{"compound": "AlN", "space_group": "Fm-3m", "observed": "AlN (F-43m): smallest direct gap = 5.93 eV (film, spectroscopic ellipsometry)", "method": "WC", "calculated minimum direct band gap [eV]": 5.679}
{"compound": "tetragonal PbTiO3", "space_group": "P4mm", "system": "-0.8% biaxial strain in the (110) plane", "method": "GW (G0W0@PBE)", "calculated electronic band gap [eV]": 3.5}